{"compound": "Al2NP", "space_group": "Ima2", "method": "r2SCAN meta-GGA", "remark": "doubtful", "shear modulus (Hill average) [GPa]": 69.84, "Young's modulus (Hill average) [GPa]": 175.8, "Poisson's ratio (Hill average)": 0.259, "Vickers hardness (empirical estimate) [GPa]": 10.54, "longitudinal speed of sound in a polycrystal [km/s]": 8.848, "transverse speed of sound in a polycrystal [km/s]": 5.047}
{"compound": "niobium tantalum nitride (NbTaN2)", "space_group": "P-6m2", "method": "MACE-MPA-0 (machine-learned potential)", "shear modulus (Hill average) [GPa]": 174.5, "Young's modulus (Hill average) [GPa]": 457.5, "elastic constant C11 [GPa]": 672.0, "elastic constant C12 [GPa]": 279.0, "elastic constant C13 [GPa]": 233.7, "elastic constant C33 [GPa]": 801.4}
{"compound": "tantalum zirconium carbide (TaZrC2)", "space_group": "R-3m", "method": "PET-OMat-S (machine-learned potential)", "shear modulus (Hill average) [GPa]": 185.1, "Young's modulus (Hill average) [GPa]": 449.6, "elastic constant C11 [GPa]": 499.5, "elastic constant C12 [GPa]": 133.1, "elastic constant C13 [GPa]": 156.2, "elastic constant C33 [GPa]": 474.0}
{"compound": "chromium molybdenum nitride (CrMoN2)", "space_group": "P-3m1", "method": "MACE-MPA-0 (machine-learned potential)", "shear modulus (Hill average) [GPa]": 175.6, "Young's modulus (Hill average) [GPa]": 455.7, "elastic constant C11 [GPa]": 575.6, "elastic constant C12 [GPa]": 224.1, "elastic constant C13 [GPa]": 278.5, "elastic constant C33 [GPa]": 696.9}
{"compound": "Al3SbAs2", "space_group": "P3m1", "method": "SevenNet-0 (machine-learned potential)", "shear modulus (Hill average) [GPa]": 24.20, "Young's modulus (Hill average) [GPa]": 63.82, "elastic constant C11 [GPa]": 93.51, "elastic constant C12 [GPa]": 41.60, "elastic constant C13 [GPa]": 38.64, "elastic constant C33 [GPa]": 103.1}
{"compound": "Ge8SiC", "space_group": "Imm2", "method": "PET-OMat-S (machine-learned potential)", "shear modulus (Hill average) [GPa]": 48.92, "Young's modulus (Hill average) [GPa]": 119.0, "Poisson's ratio (Hill average)": 0.216, "Vickers hardness (empirical estimate) [GPa]": 7.387, "longitudinal speed of sound in a polycrystal [km/s]": 5.217, "transverse speed of sound in a polycrystal [km/s]": 3.141}
{"compound": "In2ScLaO6", "space_group": "P-6m2", "method": "DFT (PBE)", "shear modulus (Hill average) [GPa]": 26.84, "Young's modulus (Hill average) [GPa]": 74.94, "elastic constant C11 [GPa]": 177.6, "elastic constant C12 [GPa]": 152.3, "elastic constant C13 [GPa]": 66.97}
{"compound": "rock-salt lead telluride", "space_group": "Fm-3m", "method": "RPBE", "shear modulus (Hill average) [GPa]": 22.26, "Young's modulus (Hill average) [GPa]": 54.88, "elastic constant C11 [GPa]": 91.31, "elastic constant C12 [GPa]": 5.67, "elastic constant C44 [GPa]": 13.90, "Poisson's ratio (Hill average)": 0.233, "experiment": "shear modulus 21.1 GPa (300 K, from measured sound speeds, ultrasonic pulse-echo), Young's modulus 56 GPa (cubic, polycrystal, 293 K), C11 107.5 GPa (single crystal), C12 7.7 GPa (single crystal, 298 K, adiabatic), C44 13.43 GPa (single crystal, 303.2 K), Poisson's ratio 0.26"}
{"compound": "SnGe2S3", "space_group": "P3m1", "method": "DFT (PBEsol)", "shear modulus (Hill average) [GPa]": 31.38, "Young's modulus (Hill average) [GPa]": 78.33, "elastic constant C11 [GPa]": 115.5, "elastic constant C12 [GPa]": 25.47, "elastic constant C13 [GPa]": 36.10, "elastic constant C33 [GPa]": 58.78}
{"compound": "In4PAs3", "space_group": "Pm", "method": "DFT (PBEsol)", "remark": "doubtful", "shear modulus (Hill average) [GPa]": 25.38, "Young's modulus (Hill average) [GPa]": 66.43, "Poisson's ratio (Hill average)": 0.309, "Vickers hardness (empirical estimate) [GPa]": 3.832, "longitudinal speed of sound in a polycrystal [km/s]": 4.124, "transverse speed of sound in a polycrystal [km/s]": 2.169}
{"compound": "In3PAsBi", "space_group": "Pm", "method": "MACE-MPA-0 (machine-learned potential)", "shear modulus (Hill average) [GPa]": 13.95, "Young's modulus (Hill average) [GPa]": 37.93, "Poisson's ratio (Hill average)": 0.360, "longitudinal speed of sound in a polycrystal [km/s]": 3.330, "transverse speed of sound in a polycrystal [km/s]": 1.558, "elastic Debye temperature [K]": 164.9}
{"compound": "AlAsO4", "space_group": "I-4", "method": "vdW-DF-C09", "shear modulus (Hill average) [GPa]": 12.79, "Young's modulus (Hill average) [GPa]": 32.82, "elastic constant C11 [GPa]": 47.42, "elastic constant C12 [GPa]": -0.17, "elastic constant C13 [GPa]": 26.42}
{"compound": "ZrNbF6", "space_group": "I4/mmm", "method": "MACE-MPA-0 (machine-learned potential)", "shear modulus (Hill average) [GPa]": 21.82, "Young's modulus (Hill average) [GPa]": 59.83, "elastic constant C11 [GPa]": 192.9, "elastic constant C12 [GPa]": 19.72, "elastic constant C44 [GPa]": 4.06, "highest zone-centre vibration of the computed cell [cm⁻¹]": 475.1}
{"compound": "intermetallic Ag9InSnBi", "space_group": "Amm2", "method": "MACE-MPA-0 (machine-learned potential)", "shear modulus (Hill average) [GPa]": 15.00, "Young's modulus (Hill average) [GPa]": 41.77}
{"compound": "trigonal Te", "space_group": "P3221", "method": "DFT (PBE)", "shear modulus (Hill average) [GPa]": 14.80, "Young's modulus (Hill average) [GPa]": 35.90, "elastic constant C11 [GPa]": 28.91, "elastic constant C12 [GPa]": 6.88, "elastic constant C13 [GPa]": 19.92, "experiment": "shear modulus 16 GPa (trigonal), Young's modulus 41 GPa, C11 32.7 GPa (trigonal, single crystal, constant electric field), C12 8.6 GPa (trigonal, single crystal, constant electric field), C13 25.7 GPa (single crystal)"}
{"compound": "intermetallic IrPb", "space_group": "R-3m", "method": "PET-OMAD-S (machine-learned potential)", "shear modulus (Hill average) [GPa]": 23.75, "Young's modulus (Hill average) [GPa]": 67.47, "energy relative to the P6/mmm structure [meV/atom]": 254.4, "Poisson's ratio (Hill average)": 0.420, "longitudinal speed of sound in a polycrystal [km/s]": 3.175, "transverse speed of sound in a polycrystal [km/s]": 1.177}
{"compound": "SnGe2", "space_group": "I4/mmm", "method": "GFN1-xTB (tight binding)", "shear modulus (Hill average) [GPa]": 44.48, "Young's modulus (Hill average) [GPa]": 120.7, "energy relative to the P3m1 structure [meV/atom]": 68.83}
{"compound": "Al3AsSb2", "space_group": "P3m1", "method": "DFT (PBEsol)", "shear modulus (Hill average) [GPa]": 30.40, "Young's modulus (Hill average) [GPa]": 77.68, "elastic constant C11 [GPa]": 102.0, "elastic constant C12 [GPa]": 39.61, "elastic constant C13 [GPa]": 29.89}
{"compound": "Cd2ZnS2Se", "space_group": "P3m1", "method": "PET-OMAD-S (machine-learned potential)", "shear modulus (Hill average) [GPa]": 19.16, "Young's modulus (Hill average) [GPa]": 51.93, "elastic constant C11 [GPa]": 86.84, "elastic constant C12 [GPa]": 44.07, "elastic constant C13 [GPa]": 42.10, "elastic constant C33 [GPa]": 110.3}
{"compound": "SrCaO2", "space_group": "R-3m", "method": "MACE-MPA-0 (machine-learned potential)", "shear modulus (Hill average) [GPa]": 61.93, "Young's modulus (Hill average) [GPa]": 151.9, "elastic constant C11 [GPa]": 173.0, "elastic constant C12 [GPa]": 53.00, "elastic constant C13 [GPa]": 49.70, "elastic constant C33 [GPa]": 181.4}
{"compound": "Ba3Ge2", "space_group": "P43212", "method": "DFT (PBEsol)", "shear modulus (Hill average) [GPa]": 16.70, "Young's modulus (Hill average) [GPa]": 42.71, "elastic constant C11 [GPa]": 51.76, "elastic constant C12 [GPa]": 18.39, "elastic constant C13 [GPa]": 22.29}
{"compound": "PtCoGeSi", "space_group": "Pmc21", "method": "SevenNet-0 (machine-learned potential)", "shear modulus (Hill average) [GPa]": 40.15, "Young's modulus (Hill average) [GPa]": 109.8}
{"compound": "C5Si7", "space_group": "P3m1", "method": "MACE-MPA-0 (machine-learned potential)", "shear modulus (Hill average) [GPa]": 92.13, "Young's modulus (Hill average) [GPa]": 225.9, "elastic constant C11 [GPa]": 262.4, "elastic constant C12 [GPa]": 74.25, "elastic constant C13 [GPa]": 61.61, "elastic constant C33 [GPa]": 320.9}
{"compound": "SnSiO4", "space_group": "C2221", "method": "SevenNet-l3i5 (machine-learned potential)", "shear modulus (Hill average) [GPa]": 15.95, "Young's modulus (Hill average) [GPa]": 29.33, "highest zone-centre vibration of the computed cell [cm⁻¹]": 997.1}